DFT results

beryllium mercury zinc telluride Be₂Hg₂ZnTe₅ (space group I4̄m2) / mTASK / hole effective mass mh* harmonically averaged over directions 0.253 m₀
Ti₅Fe₄Rh intermetallic (space group P4/mmm) / r2SCAN meta-GGA (remark: doubtful) / heat of formation -0.37 eV/atom
NiAs-type IrSn (space group P6₃/mmc), -0.75% biaxial strain parallel to (112̄0) / r2SCAN meta-GGA / mean atomic volume 19.4 A^3/atom [measured: unstrained IrSn (P63/mmc): volume 19.05 Å³/atom (diffraction)]
Pb₄Sn₂S₃Se₃ (space group Cm), -1.5% biaxial strain parallel to (100) / DFT-LDA / E_strained − E_unstrained 2.921 meV atom⁻¹ / mean in-plane stress σ∥ (positive = tensile) -1.183 GPa
Sn₂Ge₃SSe₄ (space group R3m), (101̄0) in-plane biaxial strain of +2.4%, no out-of-plane cell relaxation / DFT-LDA / calculated band gap 0.37 eV
francium potassium scandium chloride Fr₂KScCl₆ (space group Fm3̄m), lattice fixed to that of Fr₂KAlCl₆ / DFT (PBEsol) / median ħω of optical transitions 9.268 eV
zirconium palladium silicide Zr₂PdSi₂ (space group Immm), +2% strain applied along the [010] axis / DFT (PBEsol) / D(E) averaged from about 0.2 eV below to about 0.2 eV above EF 0.621 states/eV per atom / E_strained − E_unstrained 4.185 meV atom⁻¹ / σ (uniaxial, tension positive) 4.066 GPa
Lu₃SiN (space group Cmcm) / DFT (PBEsol) / calculated band gap 0.00 eV
hexagonal CdTe / PET-MAD-S 1.6 (machine-learned potential) / stiffness matrix element C44 10.95 GPa / polycrystalline Poisson's ratio ν (Hill average) 0.343 / aggregate compressional wave velocity VP 3.138 km s⁻¹ / speed of sound (shear waves, polycrystal) 1.532 km s⁻¹ / Debye temperature ΘD from the average sound velocity 156.3 K [measured: CdTe (F-43m): Debye temperature 162.7 K (single crystal, from elastic constants); CdTe (zincblende, F-43m): Poisson's ratio 0.41, longitudinal speed of sound 3.4 km/s (300 K), transverse speed of sound 1.7 km/s (300 K)]
uranium cobalt germanide UCo₂Ge₂ (space group I4/mmm), +2.4% biaxial strain parallel to (001) / DFT (PBEsol) / mean atomic volume 15.4 A^3/atom [measured: unstrained UCo2Ge2 (I4/mmm): volume 15.81 Å³/atom (diffraction)]
InS (space group Pnnm) / DD-RSH-CAM / calculated minimum direct band gap 2.784 eV [measured: smallest direct gap 2.58 eV (orthorhombic, single crystal, 10 K, optical absorption)]
SrMg2Nb2O8 (space group R3m) / DFT (PBEsol) / mean atomic volume 13.7 A^3/atom